DFT results

At the GW (G₀W₀@r2SCAN) level, GaAl₂N₃ in Immm (ε_biax = +1.5% in the (010) plane, all other strains zero) shows a calculated band gap of 4.12 eV. Experimentally, GaAl2N3 (alloy, P63mc) has a band gap of 4.87 eV (film, optical transmittance and reflectance). At the HSEsol+SOC level, BaAgZn₂Ga in Imm2 (at 3 GPa) shows a calculated band gap of 0.00 eV. According to HISS, Cs₂GeCl₅Br in I4mm (-0.8% uniaxial strain parallel to [110]) has a calculated band gap of 3.86 eV. According to GW (G₀W₀@HSE06), InAlAsSb in Pmm2 (-3.6% equibiaxial strain in (100)) has a calculated band gap of 1.18 eV. According to DD-PBE0, BaTa₂As₂O₁₁ in R-3m has a calculated band gap of 5.50 eV. At the DFT (r2SCAN) level, BaCoIrCu in Cm shows a calculated band gap of 0.00 eV. According to HSE12s, MgYAu₂Cd₂ in P-3m1 has a calculated band gap of 0.00 eV. At the DFT (r2SCAN) level, Ti₅MoCo₄ in P4/mmm (ε_biax = +1.5% in the (110) plane, all other strains zero) shows a calculated band gap of 0.00 eV. At the B1WC level, CsTiO6Cl in P312 (-1.2% biaxial strain in the (0001) plane) shows a calculated band gap of 2.85 eV. At the AM05 level, Sc₂SbTe in R-3m shows a calculated band gap of 0.00 eV. According to AM05, YCu₂Sn in I4/mmm (lattice fixed to that of YRh₂Sn) has a calculated band gap of 0.00 eV. At the PBEsol+DMFT level, Co4Al3GaGe4 in I4mm shows a calculated band gap of 0.00 eV. At the hybrid DFT (HSE06) level, CsRbH2S2 in Pm shows a calculated band gap of 4.20 eV. At the DFT (r2SCAN) level, Mg₄HgS₂Se₃ in R3m (strained +3.6% in shear between [11-20] and [0001]) shows a calculated band gap of 1.25 eV. At the HISS level, W₂ZnO₄ in Fd-3m (-0.75% equibiaxial strain in (111)) shows a calculated band gap of 0.00 eV. According to HISS, Ta₃Mo in Immm has a calculated band gap of 0.00 eV. At the mBEEF level, Ni₉Ga₂Ge in P-3m1 shows a calculated band gap of 0.00 eV. According to DD-RSH-CAM, K₂TaSCl₅ in I4mm has a calculated band gap of 4.83 eV. According to DFT-PBEsol, HfNiSi in Pnma has a calculated band gap of 0.00 eV. At the hybrid DFT (HSE06) level, Ba₂SrCaO₈ in Immm shows a calculated band gap of 4.34 eV. According to DFT-PBEsol, Ga₇P₃N₃Sb in R3m has a calculated band gap of 0.00 eV. According to HSE12, BaPt₃ in R-3m has a calculated band gap of 0.00 eV. At the r2SCAN+rVV10 level, Cu₃Pt in Pm-3m shows a calculated band gap of 0.00 eV. Experimentally, it has a band gap of 0 eV (ordered L1_2, metallic, no gap). According to DFT (LDA), Ba2Cd4P2SbAs in I4mm (on the lattice of Ba2Ca4P2SbAs) has a calculated band gap of 0.00 eV.